Computed values

Within SCAN+rVV10, AlGaIn2P4 (Pm, No. 6) (-2% uniaxial strain along [010]) is found to have a cell volume per atom of 22.4 A^3/atom. BiNa4K2As (Pmm2, No. 25) was studied in HSE06, where its Debye temperature from elastic constants equals 179.2 K. Within optB88-vdW+SOC, AgCo2Zr2 (Immm, No. 71) (-1.5% biaxial strain in the (001) plane) is found to have a calculated E_g of 0.00 eV. Within r²SCAN+D3(BJ)-ATM, TiBC (P6_3/mmc, No. 194) is found to have a cell volume per atom of 8.0 A^3/atom. AlMo2Ti (F-43m, No. 216) was studied in PBEsol (remark: without LO-TO splitting), where its top zone-centre optical mode equals 340 1/cm. MgRb2GeTe4 (I-42m, No. 121) (+1.6% biaxial strain in the (100) plane) was studied in r2SCAN, where its unit cell dimension c equals 7.354 angstrom, its theoretical density equals 4.401 g/cc, its mean nearest-neighbour distance equals 2.915 angstrom, its minimum distance from Mg to its nearest neighbors equals 2.856 angstrom, its maximum first-shell bond length around magnesium equals 2.856 angstrom and its (100) out-of-plane strain equals -0.923 %. ZrSnSe4 (I-4, No. 82) was studied in TASK, where its average electron effective mass equals 0.66 m_0. Within SCAN, AlNi2Nb (P6_3/mmc, No. 194) is found to have a calculated E_g of 0.00 eV. Experiment gives AlNi2Nb (Fm-3m) a band gap of 0 eV (a metal, no gap). Within LDA, Cu2YLaS4 (P-3m1, No. 164) is found to have a cell volume per atom of 26.0 A^3/atom. Within PBEsol, Mg2Cd2STe3 (Pmm2) is found to have a formation energy per atom of -0.68 eV atom⁻¹. Within PET-OMat-S (machine-learned potential), AgCuLa2 (R3m, No. 160) is found to have a stiffness matrix element C11 of 42.55 GPa, a stiffness matrix element C12 of 44.22 GPa, a stiffness matrix element C13 of 40.91 GPa, a stiffness matrix element C33 of 54.55 GPa and a stiffness matrix element C44 of 14.08 GPa. In4BaGeSi2 (P4/mmm, No. 123) was studied in PBEsol, where its theoretical density equals 5.960 g/cc, its mean nearest-neighbour distance equals 2.834 angstrom, its length of lattice vector a equals 4.561 angstrom, its unit cell dimension c equals 9.715 angstrom and its average of the 4 shortest interatomic distances from the In site equals 2.931 angstrom. Within r²SCAN+D3(BJ), VBaPO6 (P312, No. 149) is found to have a calculated E_g of 1.75 eV. MnCo2Ga3 (P4/mmm) (-1.2% biaxial strain in the (110) plane) was studied in r2SCAN, where its N(E) within ~0.2 eV of E_F equals 0.392 states/eV per atom, its spin polarization near E_F equals -20.81 %, its maximum spin magnetic moment on a single atom equals 3.249 μB, its E_strain equals 3.041 meV atom⁻¹ and its average in-plane stress (tensile positive) equals -3.362 GPa. Within r2SCAN, α-CdSO4 (Pmn21) (at 4 GPa) is found to have a maximum first-shell bond length around sulfur of 1.476 angstrom and a volumetric strain of -4.765 %. Pt3Mg (Pm-3m) was studied in r2SCAN, where its cell volume per atom equals 15.2 A^3/atom. Measurements on Pt3Mg (P4/mmm) find a volume of 14.00 Å³/atom (diffraction).